Calculated properties

Within MS0, Sn2Ge3C (P3m1, No. 156) (under biaxial strain of +2.4% in the (10-10) plane, other dimensions fixed) is found to have a density of states within about 0.2 eV of the Fermi energy of 0.108 states/eV per atom.
Cs2HfBr5I (I4mm) was studied in HSE, where its calculated band gap equals 3.82 eV.
Ga2AgCuBr8 (C2, No. 5) (at 4.5 GPa) was studied in PET-OMAD-S (machine-learned potential), where its V/N equals 24.4 Å3/atom.
Ru3W5 (P-4m2, No. 115) was studied in r²SCAN, where its mass density equals 16.73 g/cm^3, its average distance from each atom to its closest neighbor equals 2.538 Å, its unit cell dimension a equals 4.961 Å, its c equals 4.929 Å and its average distance from the Ru site to the atoms in its nearest-neighbour shell equals 2.807 Å.
B3As2Sb (I-4m2) (+2% biaxial strain in the (001) plane) was studied in PBEsol+D3(BJ), where its calculated minimum direct energy gap equals 0.674 eV.
Within LDA, CsCl3 (R-3m) is found to have a V/N of 28.0 Å3/atom.
SnCuPd2 (I4/mmm, No. 139) (under biaxial strain of -3% in the (010) plane) was studied in r²SCAN, where its density of states within about 0.2 eV of the Fermi energy equals 0.333 states/eV per atom, its average Fermi velocity equals 9.357 10⁵ m/s and its mean in-plane stress σ_∥ (positive = tensile) equals -3.384 GPa.
Cu3HfSe4 (P-43m, No. 215) was studied in PET-MAD-S 1.6 (machine-learned potential), where its formation energy from the elements equals -0.62 eV atom⁻¹.
Zn3Pt3Zr2Hf (Amm2, No. 38) was studied in r²SCAN, where its unit cell dimension a equals 3.516 Å, its cell parameter along the b axis equals 12.35 Å, its c equals 7.163 Å, its mass density equals 12.20 g/cm^3 and its average distance from each atom to its closest neighbor equals 2.674 Å.
SC16 gallium arsenide (+1% strain applied along the [001] axis) was studied in GGA-PBEsol, where its V/N equals 20.9 Å3/atom. In the lab, unstrained GaAs (F-43m) shows a volume of 22.59 Å³/atom (diffraction).
PbHgSn4S2Te4 (Cm, No. 8) was studied in GGA-PBEsol, where its bulk modulus K equals 26 GPa.
Within rVV10+U, half-Heusler PtErSb is found to have a density of states within about 0.2 eV of the Fermi energy of 0.021 states/eV per atom, a degree of spin polarisation around E_F of -24.73 % and a largest local magnetic moment (spin contribution) of 3.021 μB.
K4Na2PAs (P-6m2) was studied in r²SCAN (remark: without LO-TO splitting), where its highest Γ-point phonon frequency equals 173 cm-1.
AgMgF3 (R-3, No. 148) was studied in r²SCAN, where its V/N equals 13.3 Å3/atom.
Within GGA-PBEsol, barium (Ba) (Cmcm, No. 63) is found to have a V/N of 58.2 Å3/atom. Experiment gives Ba (Im-3m) a volume of 63.44 Å³/atom (300 K, diffraction).
Within GGA-PBEsol, tungsten (W) (P6/mmm, No. 191) is found to have a density of states within about 0.2 eV of the Fermi energy of 1.321 states/eV per atom and an average Fermi velocity of 3.591 10⁵ m/s.
Within HSE, In4AsP3 (Cm) is found to have a CBM effective mass of 0.07 m0.
Within GGA-PBEsol, ZrMgBaSe4 (P4/nbm, No. 125) (under biaxial strain of +2.4% in the (001) plane, other dimensions fixed) (remark: without LO-TO splitting) is found to have a highest Γ-point phonon frequency of 328 cm-1.
Sc6Ru2LiAg3 (I4mm) was studied in GGA-PBEsol, where its V/N equals 18.2 Å3/atom.
Within HISS, CoTiGe (P63/mmc, No. 194) (remark: doubtful: a missing or small moment may come from starting with too little spin, or none) is found to have a density of states within about 0.2 eV of the Fermi energy of 0.399 states/eV per atom.
TaBiSrBaO6 (R3, No. 146) was studied in optB88-vdW, where its formation energy from the elements equals -2.92 eV atom⁻¹.
Within vdW-DF2, Li2KAs (R-3m, No. 166) is found to have a V/N of 24.8 Å3/atom.
Within rev-vdW-DF2, PtV3S3Se5 (P3m1, No. 156) (same cell size and shape as Sn3PtS3Se5) is found to have a magnetic moment per atom of 0.30 μB per atom.
HfZrO4 (P-4m2) was studied in r²SCAN, where its V/N equals 11.1 Å3/atom.